DFT results

According to DFT-r2SCAN, tetragonal GdZrH4 [P4/mmm, #123] has a highest vibration at Γ, without the longitudinal shift of 1238 cm⁻¹, a lowest optical vibration of 140 cm⁻¹ and a frequency of H in step with its own copies of 1096 cm⁻¹. According to DFT-r2SCAN, hexagonal LiF [P6_3/mmc, #194] has a volume of 8 Å³ per atom. Experimentally, LiF (Fm-3m) has a volume of 8.17 Å³/atom (diffraction). At the DFT-r2SCAN level, A15 Nb3Pt shows a share of sunlight that a flat surface absorbs of 32 %, a plasmonic quality −ε1/ε2 at 633 nm of 0.13, a reflectance at 633 nm of 64 % and a transmittance of daylight through a film 10 nm thick of 10 %. At the DFT-PBEsol level, tetragonal MoSi [P4/nmm, #129] (wavelength: 633, thickness: 10) shows a least plasma energy over polarisations of 3.50 eV, a ratio of the second-greatest to the greatest of the three principal plasma energies of 1, a reflectance at 633 nm of 56 %, a plasmonic quality −ε1/ε2 at 633 nm of 0.00, a lightness L* of 79 and a redness a* of 0.00. According to r2SCAN+rVV10, K2Li2Be3F10 [P21212] has a density of 1.91 g/cm³ and a cohesive energy of 4.85 eV/atom. At the DFT-HSE06 level, monoclinic NaTlCO3 [C2/m, #12] shows a theoretical least direct gap of 3.38 eV. According to DFT-r2SCAN, tetragonal BaZnPF [P4/nmm, #129] has an electronic permittivity of 6.39, a lowest optical vibration at Γ of 72 cm⁻¹, a highest vibration at Γ, with the longitudinal shift of 366 cm⁻¹, a lowest polar vibration of 100 cm⁻¹ and a static birefringence of 0.59. According to DFT-r2SCAN, cubic AgWO3 [Pm-3m, #221] has a width of the clear window above the lowest plasmon of 0.66 eV, a width of the hyperbolic range of photon energy of 0.00 eV, a chroma C* of 70, a lightness L* of 64, a redness a* of 38 and a yellowness b* of 58. At the DFT-r2SCAN level, monoclinic Sr2PdC3 [P2/m, #10] shows a formation energy of -0.2 eV per atom. According to DD-r2SCANH with spin-orbit coupling, sulvanite-type Cu3TaTe4 has an excess of the least direct gap over the band gap by DD-r2SCANH of 0.63 eV. At the DFT-r2SCAN level, CaAs3 [P-1] shows a volume of 23 Å³ per atom. In the lab, it shows a volume of 22.86 Å³/atom (diffraction). According to DFT-r2SCAN, Li2CuSn2 [I41/amd] has a resistivity at 300 K of a square wire 8 nm wide in r2SCAN of 28.9 μΩ cm.